Computed values

According to r²SCAN+rVV10, SnS (Ama2) has a crystallographic density D$_{x}$ of 5.13 g/cm³, an E$_{hull}$ (compound itself excluded from the hull) of 20 meV per atom and an atomization energy per atom of 3.77 eV per atom. In the lab, SnS (Pnma) shows a cohesive energy of 682 kJ/mol (heats of formation). In the lab, SnS (orthorhombic, Pnma) shows a density of 5.08 g/cm³.
At the DFT (r2SCAN) level, SiO$_{2}$ (Cc) shows a magnetic moment of 0.00 μ_B/atom.
According to hybrid DFT (HSE06), NaTl2AgMo9Se11 (Cc) has a calculated E$_{g}$^dir of 1.53 eV, a crystallographic density D$_{x}$ of 7.01 g/cm³ and an E$_{hull}$ (compound itself excluded from the hull) of 5 meV per atom.
According to HSE06 with spin-orbit coupling where it matters, averaged at 300 K, over all directions, Cu2Ga2SeS3 (C2) has a ⟨m$_{h}$*⟩ (HSE06) of 0.70 m_e.
According to TASK, YTiNbO$_{6}$ (P2$_{1}$/c) has a calculated E$_{g}$,dir^TASK − E$_{g}$,fund^TASK of 0.00 eV.
According to DFT (r2SCAN), Zn$_{4}$GaAl$_{7}$ (P3m1) has a calculated bandgap energy of 0.00 eV.
At the Boltzmann equation in PET-OMat, on a structure that the potential relaxed and DFT didn't level, EuTa$_{2}$WS$_{6}$ (Amm2) (temperature: 300) shows a directionally averaged lattice contribution to the thermal conductivity at 300 K (MLFF + BTE) of 12.25 W/mK, a lattice contribution to the thermal conductivity at 300 K, maximum over all directions (Boltzmann transport, machine-learnt potential) of 22.53 W/mK, a smallest principal value of the MLIP-based BTE lattice thermal conductivity tensor at 300 K of 3.98 W/mK, a MLIP-based Boltzmann-transport lattice thermal conductivity anisotropy (highest/lowest direction) at 300 K of 5.66, an average isotopically pure lattice thermal conductivity at 300 K (BTE, machine-learning potential) of 12.49 W/mK and a MLIP-BTE average phonon linewidth normalized by frequency at 300 K of 0.36 %.
At the DFT (r2SCAN) level, Sr2Pd (Pnma) shows a crystallographic density D$_{x}$ of 4.77 g/cm³, an E$_{hull}$ (compound itself excluded from the hull) of 51 meV per atom, an atomization energy per atom of 2.97 eV per atom and a density of states at the Fermi level of 0.38 per eV per atom.
According to Boltzmann equation in r²SCAN, Be$_{2}$PN$_{3}$ (Cmc2$_{1}$) (temperature: 300) has an average lattice thermal conductivity at 300 K (r2SCAN) of 113.1 W/mK, a lattice contribution to the thermal conductivity along the least conducting axis at 300 K, calculated by solving the BTE with the r²SCAN functional of 94.04 W/mK, a κ$_{L}$ anisotropy (max/min) at 300 K from the r²SCAN phonon BTE of 1.43, an average phonon linewidth-to-frequency ratio at 300 K from the Boltzmann transport equation with r2SCAN of 0.20 % and a fraction of the phonon thermal conductivity carried by interband tunneling at 300 K (r2SCAN BTE) of 0.19 %.
At the DFT (r2SCAN) level, ZnSc$_{8}$Hf$_{4}$Zr$_{2}$N$_{15}$ (C2/m) shows a magnetic moment of 0.00 μ_B/atom.
According to Boltzmann equation in r²SCAN, ScWO$_{4}$ (C2/m) (temperature: 300) has an average κ$_{L}$ at 300 K (BTE, r2SCAN) of 14.16 W/mK, a lowest directional κ$_{L}$ at 300 K (r2SCAN) of 7.85 W/mK, a κ$_{ph}$ anisotropy (most conductive over least conductive direction) at T = 300 K in r2SCAN of 2.8, a r2SCAN average phonon linewidth-to-frequency ratio at 300 K of 1.6 % and a fraction of the phonon thermal conductivity carried by interband tunneling at 300 K (r2SCAN BTE) of 3.83 %.
According to Boltzmann equation in r²SCAN+rVV10, cinnabar-type HgTe (temperature: 300) has an average phonon linewidth-to-frequency ratio at 300 K from the Boltzmann transport equation with r2SCAN of 9.05 %.
At the r²SCAN+rVV10 level, the (105) face of Ba$_{2}$GaN$_{2}$ (I4/mmm) shows a surface energy of 0.43 J m⁻².
According to DFT (r2SCAN), Ca$_{4}$DyO$_{5}$ (I4/m) (remark: 4f moments left out) has a magnetic moment of 0.00 μ_B/atom.
At the DFT (r2SCAN) level, Zr3B4N (R-3m) shows a crystallographic density D$_{x}$ of 6.39 g/cm³, an E$_{hull}$ (compound itself excluded from the hull) of 34 meV per atom and a density of states at the Fermi level of 0.20 per eV per atom.
At the DFT (r2SCAN) level, Ti$_{2}$Fe$_{2}$Ir$_{2}$ZnSi (P4mm) shows a calculated bandgap energy of 0.00 eV.
According to DFT (PBEsol), hexagonal OsB has a calculated bandgap energy of 0.00 eV.
According to r²SCAN, for one domain at 0 K, Zr3GeO8 (I-42m) has an abs(d$_{33}$) of 0.0 pC/N.
At the r²SCAN with independent particles and HSE06's gap, at long wavelengths level, GaSe (P-6m2) shows a long-wavelength birefringence in the independent-particle approximation of 0.005 and a zero-frequency IPA refractive index n(0) of 2.72. Measurements on GaSe (P-6m2) find a size of the birefringence of 0.34 (hexagonal, P-6m2, approximate) and a refractive index of 2.993 (at 630 nm, in the basal plane, quoted from Abdullaev 1975).
At the anisotropic Eliashberg theory in r²SCAN level, Sc$_{3}$O$_{2}$N (P$\bar{3}$m1) shows a Tc within anisotropic Migdal-Eliashberg theory at the r2SCAN level of 6.1 K.
According to optB86b-vdW, Ca$_{2}$Hf$_{2}$N$_{3}$ (R$\bar{3}$m) has a crystallographic density D$_{x}$ of 7.52 g/cm³, an E$_{hull}$ (compound itself excluded from the hull) of 55 meV per atom and a density of states at the Fermi level of 0.32 per eV per atom.
According to r²SCAN, with independent particles, PbU$_{2}$O$_{2}$ (I4/mmm) has an imaginary refractive index k of the film at 365 nm of 1.53 and an index of refraction of the film at 365 nm of 2.03.
According to DFT (r2SCAN), the (001) face of Ta$_{3}$Nb$_{6}$H$_{5}$O$_{7}$ (P4/mmm) has a surface energy of 1.31 J m⁻².
According to r²SCAN, at 300 K with vibrations, zircon-type LuVO$_{4}$ has a mean atomic volume at T = 300 K (r²SCAN, lattice vibrations included) of 12.84 Å³ per atom. Measurements on LuVO4 (I41/amd) find a volume of 12.80 Å³/atom (298 K, diffraction).